DFT results

GGA-PBE gives CsCaYCl6 (P312) a calculated direct gap Eg^dir of 5.44 eV. r²SCAN gives LiLaSiO4 (lithium lanthanum orthosilicate) (I-4) a magnetization M of 0.0 μB/atom. r2SCAN+rVV10 gives LiCuIn2Se4 (I-4) a volumetric mass density of 5.13 g/cm³, an energy above the lowest-energy combination of other phases of 5 meV atom⁻¹ and a cohesive energy of 3.51 eV atom⁻¹. r²SCAN gives LiCrF3 (Cmmm) a volumetric mass density of 4.08 g/cm³, an energy above the lowest-energy combination of other phases of 553 meV atom⁻¹ and a cohesive energy of 3.93 eV atom⁻¹. HSE gives RuAsP (Pmn21) a calculated direct gap Eg^dir of 1.68 eV. r²SCAN predicts that SrOs2O6 (Amm2) has an atomic volume of 13 Å^3/atom. HSE gives LiEuF3 (P63/m) a calculated bandgap energy of 4.1 eV. r2SCAN0 gives BeSiO3 (C2221) an atomic volume of 9 Å^3/atom. r²SCAN gives Pd5TlAs (P4/mmm) a calculated bandgap energy of 0.0 eV. r²SCAN gives Cs2AgAlF6 (P4/mmm) a heat of formation of -3.0 eV atom⁻¹. r2SCAN+D4 predicts that La2Pt2CdH5 (P4/mbm) has an atomic volume of 14 Å^3/atom. r²SCAN predicts that Sr2Si (distrontium silicide) (P21/c) has a heat of formation of -0.4 eV atom⁻¹. In experiments on Sr2Si (Pnma), the formation enthalpy is -119.1 kJ/mol (powder, 298 K, Knudsen effusion mass spectrometry and weight loss). r2SCAN+U gives Na7Fe6O13 (R-3) (remark: the magnetic order is undecided) a magnetization M of 0.0 μB/atom. r²SCAN predicts that Li4BeTeBr4 (P3m1) has a volumetric mass density of 3.75 g/cm³, an energy above the lowest-energy combination of other phases of 42 meV atom⁻¹ and a cohesive energy of 3.22 eV atom⁻¹. HSE gives K2SnBr6 (potassium hexabromostannate) (Pc) a calculated bandgap energy of 3.1 eV. HSE predicts that Ba5Po3F4 (P4/mmm) has a calculated direct gap Eg^dir of 2.17 eV.